According to HSE06, silicon disulfide in P3_221 (at 3 GPa) (remark: without LO-TO splitting) has an ω_max(Γ) of 570 cm-1. Experiment gives SiS2 (bulk chain structure of edge-sharing tetrahedra, Ibam) at ambient pressure a highest zone-centre phonon of 630 cm⁻¹ (Raman).

According to MACE-MPA-0 (machine-learned potential), Hf3TiP4 in P3m1 (at 7.5 GPa) (remark: without LO-TO splitting) has an ω_max(Γ) of 379 cm-1.

According to PET-OMAD-S (machine-learned potential), AsIn5NP3 in Imm2 (remark: without LO-TO splitting) has an ω_max(Γ) of 402 cm-1.

At the SevenNet-l3i5 (machine-learned potential) level, Pd6In3Tl2Ga in Cmmm (remark: without LO-TO splitting) shows an ω_max(Γ) of 191 cm-1.

At the SevenNet-0 (machine-learned potential) level, magnesium niobate in C2/m (remark: without LO-TO splitting) shows an ω_max(Γ) of 834 cm-1. As measured, MgNb2O6 (Pbcn) has a highest zone-centre phonon of 906.8 cm⁻¹ (powder, doped, Raman).

According to PBEsol, OsPt5 in Cmmm (remark: without LO-TO splitting) has an ω_max(Γ) of 193 cm-1.

According to PET-OMat-S (machine-learned potential), CScY in P2/m (+0.8% uniaxial strain along [010]) (remark: without LO-TO splitting) has an ω_max(Γ) of 504 cm-1.

According to HSE06, Br6INa in R-3 (remark: without LO-TO splitting) has an ω_max(Γ) of 211 cm-1.